DFT results

When MnBi2Se4 [C2/m] (-1.5% biaxial strain in the (001) plane) is calculated with DFT (PBE), the maximum local spin moment is 4.667 Bohr magnetons. Experimentally, unstrained MnBi2Se4 (C2/m) has an ordered moment of 3.45 μB (single crystal, for Mn, 4.2 K, single-crystal neutron diffraction).
We ran DFT (PBEsol) on rhombohedral AlSc2Y2N5 [R-3m] and found that its ΔH_f is -1.75 eV per atom.
We ran PET-MAD-S 1.6 (machine-learned potential) on cubic zirconium nitride [Fm-3m] (keeping the TiN lattice) and found that its Voigt–Reuss–Hill shear modulus is 230.3 GPa, its Hill Young's modulus E_H is 616.5 GPa, its stiffness matrix element C11 is 1445 GPa, its stiffness matrix element C12 is 232.2 GPa, its stiffness matrix element C44 is 104.0 GPa and its ν_VRH is 0.339. As measured, unstrained ZrN (NaCl type, Fm-3m) has a shear modulus of 159 GPa. As measured, unstrained ZrN (fcc, Fm-3m) has a Young's modulus of 510 GPa.
We ran PET-OMAD-S (machine-learned potential) on rhombohedral ordered Mg0.125Zn0.875O [R3m] and found that its volume is 11.8 Å3/atom.